Calculated properties

r2SCAN predicts that a neutral Co vacancy defect (v_{Co}) (site 1 of 3) in monoclinic Co₃Li₄OF₈ in Cm, no. 8 (cell size N_atoms = 48) has a calculated maximum gap around the Fermi energy of 0.544 eV and a calculated HOMO-LUMO gap of 0.106 eV.

PBEsol predicts that tetragonal Zn₅Se₄Te in I-4m2, no. 119 has a calculated maximum gap around the Fermi energy of 0.988 eV and a calculated HOMO-LUMO gap of 0.988 eV.

r2SCAN gives neutral antisite Sn on the Zr sublattice (Sn_{Zr}) in cubic SnZrBa₂O₆ in Fm-3m, no. 225 (cell size N_atoms = 40) a calculated maximum gap around the Fermi energy of 3.570 eV and a calculated HOMO-LUMO gap of 3.570 eV. Experiment gives undoped BaZr0.5Sn0.5O3 (alloy, Pm-3m) a band gap of 4.2 eV (UV-vis diffuse reflectance at room temperature).

HSE06 gives trigonal Cd₂SeTe in P3m1, no. 156 a calculated maximum gap around the Fermi energy of 1.183 eV and a calculated HOMO-LUMO gap of 1.183 eV.

HSE06+D3(BJ)-ATM predicts that monoclinic LiAsSe₂ in C2/m, no. 12 has a calculated maximum gap around the Fermi energy of 0.800 eV and a calculated HOMO-LUMO gap of 0.800 eV. In experiments on LiAsSe2 (Cc), the band gap is 1.11 eV (powder).

LDA predicts that MgZn2O3 in R3 has a calculated maximum gap around the Fermi energy of 1.477 eV and a calculated HOMO-LUMO gap of 1.477 eV. Measurements on MgZn2O3 (alloy, P63mc) find a band gap of 3.99 eV (film, optical transmission).

PBE+D3 predicts that trigonal SnGaSrH in P3m1, no. 156 has a calculated maximum gap around the Fermi energy of 0.438 eV and a calculated HOMO-LUMO gap of 0.438 eV.

BLYP predicts that zinc-blende AlAs in F-43m has a calculated maximum gap around the Fermi energy of 1.813 eV and a calculated HOMO-LUMO gap of 1.813 eV. When it is measured, the band gap is 2.23 eV.

LDA gives rhombohedral Ba₂PCl in R-3m, no. 166 a calculated maximum gap around the Fermi energy of 0.828 eV and a calculated HOMO-LUMO gap of 0.828 eV.

PBE0 predicts that rhombohedral thallium bismuth diselenide in R-3m, no. 166 has a calculated maximum gap around the Fermi energy of 1.262 eV and a calculated HOMO-LUMO gap of 1.262 eV.

r2SCAN predicts that neutral antisite In on the Sb sublattice (In_{Sb}) in tetragonal AlInSb₂ in I-42d, no. 122 (cell size N_atoms = 32) has a calculated maximum gap around the Fermi energy of 0.631 eV and a calculated HOMO-LUMO gap of 0.000 eV.

GFN1-xTB (tight binding) predicts that an As substitutional on S (As_{S}) (site 1 of 2) in monoclinic tungsten sulfide selenide in C2/m, no. 12 (1 in every 8 substituted) has a calculated maximum gap around the Fermi energy of 0.624 eV and a calculated HOMO-LUMO gap of 0.000 eV. Experimentally, WSeS (P3m1) has an optical gap of 1.84 eV (film, 1 layer, photoluminescence band centre).

WC predicts that a neutral O vacancy (site 2 of 2) in In2GaAlO6 in R3 (40-atom cell) has a calculated maximum gap around the Fermi energy of 1.468 eV and a calculated HOMO-LUMO gap of 1.468 eV.

PBEsol0 predicts that As substituting for Se (next to 3 Al) in ZnAl2Se4 in Ama2 (12.5% As) has a calculated maximum gap around the Fermi energy of 1.338 eV and a calculated HOMO-LUMO gap of 0.000 eV. Measurements on undoped ZnAl2Se4 (phase not stated) find a band gap of 3.68 eV (single crystal, 10 K, direct, A exciton series limit, E||c, excitonic reflection spectra).

PBE predicts that rhombohedral ZnMgO₂ in R-3m, no. 166 has a calculated maximum gap around the Fermi energy of 2.680 eV and a calculated HOMO-LUMO gap of 2.680 eV. As measured, Mg0.5Zn0.5O (alloy) has a band gap of 4.5 eV (film, metastable solid solution).

PBEsol predicts that InGa2Al2N5 in Cm has a calculated maximum gap around the Fermi energy of 1.579 eV and a calculated HOMO-LUMO gap of 1.579 eV.